In experiments on Fe2O3 (Pna21), the formation enthalpy is -797.9 kJ/mol (acid solution calorimetry). According to r²SCAN+U+rVV10, ε-Fe2O3 has a ΔE_f of -1.68 eV atom⁻¹.

According to DFT (PBE), AgRuF8 (No. 227) has a ΔE_f of -1.32 eV atom⁻¹.

At the hybrid DFT (HSE06) level, LiGeN2 (Pna21) shows a computed electronic band gap of 0.86 eV.

According to DFT (r2SCAN), NaLaO2 (No. 62) has a net spin moment of 0.00 μB per atom.

According to DFT (r2SCAN), Ta3Os9Si3B2 (No. 189) has a net spin moment of 0.00 μB per atom.

At the r²SCAN+U level, CdMoF6 (No. 148) shows an average volume per atom of 14.8 Å^3/atom.

At the DFT (PBE) level, PuSc2Ru (Cmmm) shows a net spin moment of 0.00 μB per atom.

In the lab, EuRh3B2 (phase not stated) shows a saturation moment per atom of 0.0933 μB (ground state). According to DFT (r2SCAN), EuRh3B2 (No. 191) has a net spin moment of 1.16 μB per atom.

According to DFT (r2SCAN), YRh2Pb (No. 225) has a mass density of 11.10 g/cc, an E_compound − E_competing phases of 9 meV atom⁻¹, a cohesive energy of 5.06 eV atom⁻¹ and a DOS at E_F of 0.46 per eV per atom.

According to DFT (r2SCAN), Y5Mg3H8 (P4/mmm) has an average volume per atom of 15.2 Å^3/atom.

According to DFT (PBE), V2Co3RhGa2 (No. 132) has a ΔE_f of -0.34 eV atom⁻¹.

At the r²SCAN+rVV10 level, C3N (No. 166) shows a ΔE_f of 0.21 eV atom⁻¹.

At the DFT (r2SCAN) level, MgCd2Tl (No. 225) shows a mass density of 7.78 g/cc, an E_compound − E_competing phases of 154 meV atom⁻¹, a cohesive energy of 1.38 eV atom⁻¹ and a DOS at E_F of 0.47 per eV per atom.

According to DFT (PBEsol), RhPdH3 (No. 160) has a ΔE_f of -0.11 eV atom⁻¹.

At the r²SCAN+rVV10 level, Be7SiB2C2 (No. 115) shows a net spin moment of 0.00 μB per atom.

According to PBEsol, at 300 K with vibrations, Cs2NaIrF6 (No. 225) has a vibrationally corrected PBEsol equilibrium volume at 300 K of 17.11 Å^3/atom.